First-principles data

r²SCAN gives ordered MoGe0.5Si1.5 (Amm2, no. 38) (remark: without LO-TO splitting) an ω_max(Γ) of 412 cm^-1.
HSE06 predicts that ZnHgMg2Se4 (Pmm2, no. 25) has a calculated energy gap of 2.0 eV.
r2SCAN+SOC predicts that SnGaAuS4 (I-4, no. 82) has a calculated energy gap of 1.2 eV.
r²SCAN gives AuCa4 (Pm-3m, no. 221) (remark: without LO-TO splitting) an ω_max(Γ) of 215 cm^-1.
PBEsol gives AgPtTi (I4mm, no. 107) (remark: without LO-TO splitting) an ω_max(Γ) of 245 cm^-1.
HSE06 predicts that InGaAl2P4 (Amm2) (+1% biaxial strain in the (001) plane, other dimensions held) has a calculated minimum direct band gap of 2.169 eV.
PBEsol+DMFT gives L12 Pt3Cr (+1.5% (001) biaxial strain, out-of-plane dimension fixed) a calculated energy gap of 0.0 eV.
PET-MAD-S 1.6 (machine-learned potential) gives MgTi (P4/nmm, no. 129) (remark: without LO-TO splitting) an ω_max(Γ) of 274 cm^-1.
PBEsol predicts that Ti2InP (P63/mmc) has a density of states N(E) averaged over approximately E_F ± 0.2 eV of 0.452 states/eV per atom.
WC predicts that gallium(III) nitride (GaN) (+3% (10-10) biaxial strain, out-of-plane dimension fixed) (remark: without LO-TO splitting) has an ω_max(Γ) of 617 cm^-1. Experiment gives unstrained GaN (P63mc) a highest zone-centre phonon of 692 cm⁻¹ (300 K, inelastic x-ray scattering).
OFR2 gives Ga3BP4 (P-4m2, no. 115) (+2.25% (001) biaxial strain, out-of-plane dimension fixed) a calculated minimum direct band gap of 0.879 eV.
rVV10 gives Al2S2Se (C2/m, no. 12) a bulk modulus of 32 GPa.